Simulation summary

[GGA-PBEsol] LiCaIn2 in F-43m: D(E) averaged from about 0.2 eV below to about 0.2 eV above EF = 0.553 states/eV per atom, average band velocity magnitude at EF = 5.768 10⁵ m/s
[HSE06@PBE] ordered InGa0.5Al0.5O3 in R3, No. 146, under uniaxial strain of -0.75% in the [1-100] direction: calculated energy gap = 3.8 eV
[HSE] 1T-platinum disulfide: calculated energy gap = 1.2 eV [experiment: band gap 0.95 eV]
[SevenNet-0+D3(BJ) (machine-learned potential)] ordered K0.5Li0.5BiO3 in R3, No. 146: C44 = 53.25 GPa, ν_VRH = 0.267, polycrystalline longitudinal elastic wave velocity vl = 4.690 km s⁻¹, transverse acoustic velocity vT in polycrystalline form = 2.644 km s⁻¹, θD from the mean sound velocity = 364.7 K
[LDA] BiSbSeTe2 in R3m, No. 160, +2.4% uniaxial deformation along [0001], cell otherwise fixed: strain energy Es = 2.323 meV atom⁻¹, uniaxial tensile stress (negative in compression) = 0.940 GPa
[GGA-PBEsol] Mg3PAs in Cmme: a-axis lattice constant = 8.465 Å, unit-cell edge length b = 8.704 Å, cell parameter along the c axis = 6.069 Å, mass density = 2.656 g/cm^3, average nearest-neighbor distance = 2.605 Å, shortest Mg–X distance (X in the first shell) = 2.584 Å
[r²SCAN] Rh2Si2Th in I4/mmm, No. 139, (100) biaxial strain, ε = +2.4%: lowest q = 0 optical phonon frequency ν_opt (minus sign if imaginary) = 105.3 cm⁻¹
[MACE-MPA-0+D3(BJ) (machine-learned potential)] lithium tantalate in Pnma, No. 62: formation energy from the elements = -2.8 eV/atom [experiment: LiTaO3 (rhombohedral, R3c): formation enthalpy -1416 kJ/mol (powder, 298 K, oxide melt solution calorimetry with thermochemical cycle)]
[GGA-PBE] strontium aluminum tantalate in P4/mmm, No. 123, (001) biaxial strain, ε = +1.5%: calculated energy gap = 1.1 eV
[MACE-MPA-0 (machine-learned potential)] KLaTi2O6 in Amm2: lowest q = 0 optical phonon frequency ν_opt (minus sign if imaginary) = 57.65 cm⁻¹
[GGA-PBE] CuPt-ordered Ga0.5Al0.5As, (0001) biaxial strain, ε = -1%: (0001) out-of-plane strain = 0.466 %
[GGA-PBEsol] ordered In0.25Ga0.75N in Pm, No. 6: average volume per atom = 12 Å³/atom
[RPBE] CuAu-ordered InGaSb2 in P-4m2: lowest q = 0 optical phonon frequency ν_opt (minus sign if imaginary) = 46.07 cm⁻¹
[GGA-PBE] SiIn in I-4m2: a-axis lattice constant = 5.389 Å, cell parameter along the c axis = 2.981 Å, mass density = 5.482 g/cm^3, average nearest-neighbor distance = 2.796 Å, closest interatomic contact involving indium = 2.796 Å
[PBE0@PBE] AuAlSe2, sheet, +0.75% biaxial strain in its plane (remark: doubtful): ionization potential = 6.1 eV
[HSE06@PBE] CaCH2O3Cl in C2/m, -2% biaxial strain in the (001) plane: calculated energy gap = 5.1 eV
[GGA-PBE] ZrFe6Al6 in Immm: a-axis lattice constant = 4.948 Å, unit-cell edge length b = 8.414 Å, cell parameter along the c axis = 8.530 Å
[GGA-PBE] Re2S3Se, sheet, on the lattice of W2S3Se: D(E) averaged from about 0.2 eV below to about 0.2 eV above EF = 0.349 states/eV per atom
[r²SCAN] gallium selenide, two-dimensional structure: a-axis lattice constant = 3.767 Å, average nearest-neighbor distance = 2.452 Å, thickness between the outermost atoms = 4.755 Å, shortest Ga–X distance (X in the first shell) = 2.440 Å, longest Ga–neighbour distance in the first coordination sphere = 2.464 Å
[PET-OMat-S (machine-learned potential)] HfNi4Sc in F-43m, No. 216: formation energy from the elements = -0.5 eV/atom
[GGA-PBEsol] F4MnPd in Cmmm, No. 65: magnetization M = 0.5 μ_B/atom
[GGA-PBEsol] Ag3Co in Cmmm, No. 65: average volume per atom = 15 Å³/atom
[LDA] S2Se2SnTa, two-dimensional structure, strained -0.8% along both in-plane axes: workfunction = 5.5 eV
[GGA-PBEsol] GaMgO4Sc in R3m, No. 160, under uniaxial strain of +1% in the [0001] direction: average transverse strain = -0.288 %
[PBEsol+D3(BJ)] Ga4Te2SeS in P3m1, +2.4% biaxial strain in the (0001) plane, other dimensions held: strain energy Es = 9.252 meV atom⁻¹, half-trace of the in-plane stress tensor (compression negative) = 2.499 GPa
[PET-OMat-S (machine-learned potential)] MnO6PtSr2 in P4/mmm, No. 123: average volume per atom = 13 Å³/atom
[r²SCAN] LiRu3Si2 in P6/mmm, No. 191 (remark: doubtful: it includes the strain energy of another functional's geometry): formation energy from the elements = -0.1 eV/atom
[GGA-PBEsol] CrMo7N8 in P3m1, No. 156: formation energy from the elements = -0.6 eV/atom
[WC] Cl6Cs2GePb in Fm-3m, No. 225 (remark: doubtful: it includes the strain energy of another functional's geometry): formation energy from the elements = -1.5 eV/atom
[r²SCAN] wurtzite silicon carbide: energy relative to the P3m1 phase = 3.18 meV atom⁻¹
[SCAN] AuB2C2Li in Imm2, No. 44: D(E) averaged from about 0.4 eV below to about 0.4 eV above EF = 0.117 states/eV per atom
[PET-MAD-S 1.6 (machine-learned potential)] CsSr2AsI2 in P-6m2: modulus of rigidity (Hill average) = 7.98 GPa, VRH-averaged elastic modulus E = 21.27 GPa, C11 = 26.29 GPa, C12 = 18.13 GPa, C13 = 16.46 GPa, C33 = 38.48 GPa